DFT results

YPt2NiB (P4/mmm); r²SCAN; average DOS within approximately ±0.2 eV of the Fermi level 0.598 states/eV per atom
Zr2ZnAl (P4/mmm); optB88-vdW (remark: doubtful: it includes the strain energy of another functional's geometry); formation energy from the elements -0.4 eV per atom
rock-salt ZrC (Fm-3m), +2% uniaxial strain along [111]; GGA-PBEsol; calculated E_g 0.0 eV
PdAu (R-3m); EAM (force field); cell volume per atom 16 Å3/atom
Mg2HgZnSe4 (P3m1); GGA-PBEsol; effective mass of electrons 0.09 m_0
Ti3Zn2CuGa6 (C2/m); GGA-PBEsol; cell volume per atom 14 Å3/atom
Ba2ScTaO6 (I4/mmm), on the lattice of Ba2YTaO6; HSE06; calculated E_g 4.5 eV; vs experiment: unstrained Ba2ScTaO6 (Fm-3m): band gap 4.66 eV (powder, diffuse reflectance)
AlGa3S4 (C2); r²SCAN; formation energy from the elements -0.7 eV per atom
Mg2CdZnO4 (P-4m2); r²SCAN; a 3.307 Å; unit cell dimension c 9.373 Å; ρ 4.705 g/cc; mean nearest-neighbour distance 2.002 Å; shortest O–X distance (X in the first shell) 1.973 Å; largest O–ligand distance in the first coordination shell 2.187 Å
Ga7P4Sb3 (R3m); GGA-PBEsol (remark: without LO-TO splitting); maximum zone-center phonon frequency (no LO-TO splitting) 357 cm^-1
NaCl-type CdSe, +2% biaxial strain in the (001) plane, other dimensions held; HSE12; strain energy 8.722 meV/atom; avg. in-plane stress (+ = tension) 2.873 GPa
MnNiO2 (Cmmm), at 4 GPa; r²SCAN; total magnetic moment per atom 1.2 Bohr magnetons per atom